Computed values

Compound  Symmetry  Case  Method  Result  measured
Sc2 Y1  R-3m, no. 166  -  r2SCAN meta-GGA  a 3.420 Å; lattice parameter c 24.40 Å; density 3.604 g/cm3; average nearest-neighbour interatomic distance 3.276 Å  -
aluminum trihydride  Immm, no. 71  -  r2SCAN+D3(BJ)  a 2.591 Å; lattice parameter b 3.370 Å; lattice parameter c 7.992 Å; density 1.428 g/cm3; average nearest-neighbour interatomic distance 1.709 Å  AlH3 (R-3c): density 1.42 g/cm³
calcium dichloride  R-3m, no. 166  -  r2SCAN+D3(BJ)  a 4.114 Å; density 2.257 g/cm3; average nearest-neighbour interatomic distance 2.746 Å  CaCl2 (hydrophilite, Pnnm): density 2.15 g/cm³
Cu2ZnSnSe3S  Cm  -  r2SCAN meta-GGA  a 7.919 Å; lattice parameter b 7.964 Å; lattice parameter c 6.886 Å; density 5.418 g/cm3; average nearest-neighbour interatomic distance 2.362 Å; conventional unit-cell parameter β 125.0 deg  -
orthorhombic indium orthovanadate  -  -1.5% biaxial strain in the (100) plane  r2SCAN meta-GGA  a 5.804 Å; lattice parameter b 8.395 Å; lattice parameter c 6.545 Å; density 4.785 g/cm3; average nearest-neighbour interatomic distance 1.775 Å; minimum first-shell distance around O 1.657 Å  InVO4 (Cmcm): a = 5.765, b = 8.542, c = 6.592 Å (on the paper's own axes); unstrained InVO4 (phase not stated): density 4.61 g/cm³ (crystalline phase)
Al2 As1 P1  P3m1, no. 156  -1.2% biaxial strain in the (0001) plane  r2SCAN meta-GGA  a 3.885 Å; lattice parameter c 6.502 Å; density 3.124 g/cm3; average nearest-neighbour interatomic distance 2.384 Å; minimum first-shell distance around P 2.374 Å; maximum first-shell bond length around phosphorus 2.376 Å  -
zinc-blende CdTe  F-43m  at 4 GPa  r2SCAN meta-GGA  a 6.383 Å; density 6.130 g/cm3; average nearest-neighbour interatomic distance 2.764 Å; minimum first-shell distance around Te 2.764 Å; maximum first-shell bond length around tellurium 2.764 Å; volume change -7.807 %  CdTe (F-43m) at ambient pressure: density 5.85 g/cm³ (300 K); CdTe (zinc blende, F-43m) at ambient pressure: a = 6.482 Å
C2 S1 Sc4 Se1  P-6m2, no. 187  -  DFT (PBEsol)  a 3.435 Å; lattice parameter c 12.02 Å; density 4.256 g/cm3; average nearest-neighbour interatomic distance 2.410 Å  -
KMgBi  P4/nmm  -  HSE06 hybrid DFT  a 4.898 Å; lattice parameter c 8.447 Å; density 4.465 g/cm3; average nearest-neighbour interatomic distance 3.220 Å; avg. distance from K to its 9 NNs 3.754 Å  a = 4.881, c = 8.382 Å
Mo2 Se1 Te3  Pm, no. 6  -1.5% uniaxial strain along [100]  r2SCAN+D3(BJ)  a 6.205 Å; lattice parameter b 3.429 Å; lattice parameter c 7.008 Å; density 7.280 g/cm3; average nearest-neighbour interatomic distance 2.637 Å; minimum first-shell distance around Se 2.503 Å  -
Ag2 Hg1 Se2 Sn1 Te2  Fmm2, no. 42  -  r2SCAN meta-GGA  a 8.757 Å; lattice parameter b 8.999 Å; lattice parameter c 12.60 Å; density 6.340 g/cm3; average nearest-neighbour interatomic distance 2.672 Å  -
Al1 Ba3 O5  I4/mcm, no. 140  -  r2SCAN meta-GGA  a 7.219 Å; lattice parameter c 11.68 Å; density 5.664 g/cm3; average nearest-neighbour interatomic distance 2.188 Å; avg. distance from Al to its 4 NNs 1.763 Å  -